Simulation summary

We ran MACE-MPA-0 (machine-learned potential) on C5 V1 W4 (P6̄m2) and found that its B_0 is 460 GPa.
When Cu2ZnHfSe4 (I-4) is calculated with DFT-PBEsol, the E_form is -0.58 eV atom⁻¹.
We ran DFT (LDA) on cubic SrTiO3 (Pm-3m) and found that its a-axis length is 3.862 angstrom, its mass per unit volume is 5.291 g/cm^3 and its mean nearest-neighbour distance is 2.091 angstrom. In experiments on it, a = 3.905 Å and the density is 5.1 g/cm³ (synthetic, specific gravity).
When Ca1 Cd2 P2 (P3̄m1) (+0.8% uniaxial strain parallel to [112̄0]) is calculated with rSCAN, the calculated minimum vertical band gap is 1.232 eV. When unstrained Ca1 Cd2 P2 (P-3m1) is measured, the band gap is 1.58 eV (powder, photoluminescence).
We ran DFT-PBE on F1 Hg2 N1 (R3m) and found that its atomic volume is 20.3 A^3/atom.
We ran DFT (r2SCAN) on Co1 Cs1 Cu1 F6 (Imma) and found that its calculated E_CBM − E_VBM over the mesh k-points only (may exceed the true E_g, taken as 0 if below 0.1 eV) is 0.00 eV.
We ran PET-OMat-S (machine-learned potential) on Al2 Co1 Cu1 (P6̄m2) and found that its E_form is -0.21 eV atom⁻¹.
When Ag1 K5 Se3 (P6̄2m) (biaxial ε_∥ = -1.5%, (0001) plane) is calculated with PET-OMat-S (machine-learned potential), the energy relative to the unstrained structure is 2.758 meV/atom and the mean in-plane stress (negative in compression) is -0.821 GPa.
When edgarbaileyite (Hg₆Si₂O₇) (+1.6% uniaxial strain parallel to [100]) is calculated with PBE+D3(BJ), the conduction-band effective mass is 0.65 m₀.
When Mg1 O3 Si1 (Ibam) is calculated with MACE-MPA-0+D3(BJ) (machine-learned potential) (remark: without LO-TO splitting), the highest Γ-point phonon frequency is 1093 cm-1. When Mg1 O3 Si1 (R-3) is measured, the highest zone-centre phonon is 802 cm⁻¹ (powder, 293 K, Raman spectroscopy).
When ordered ZnS₀.₅Se₀.₅ (P3m1) (biaxial ε_∥ = +1.2%, (0001) plane) is calculated with DFT-PBEsol, the energy relative to the unstrained structure is 2.338 meV/atom and the mean in-plane stress (negative in compression) is 1.645 GPa.
We ran DFT-PBE on beta-Ge3N4 (P63/m) and found that its conduction-band effective mass is 0.26 m₀.
When ordered Ba₀.₅Ca₀.₅TiO₃ (P4mm) is calculated with DFT-PBE (remark: without LO-TO splitting), the highest Γ-point phonon frequency is 736 cm-1.
We ran PET-OMat-S+D3(BJ) (machine-learned potential) on ordered WSe₀.₂₅S₁.₇₅ (Cm) (biaxial ε_∥ = -2.4%, (100) plane) and found that its energy relative to the unstrained structure is 17.95 meV/atom and its mean in-plane stress (negative in compression) is -6.992 GPa.
We ran PET-OMat-S (machine-learned potential) on Co3 Li2 O8 Sb1 (R3̄m) and found that its atomic volume is 10.0 A^3/atom.
We ran PET-MAD-S 1.6 (machine-learned potential) on low quartz (SiO₂) (biaxial ε_∥ = +2.4%, (0001) plane) and found that its atomic volume is 13.2 A^3/atom. In experiments on unstrained SiO2 (P3221), the volume is 12.56 Å³/atom (298 K, diffraction).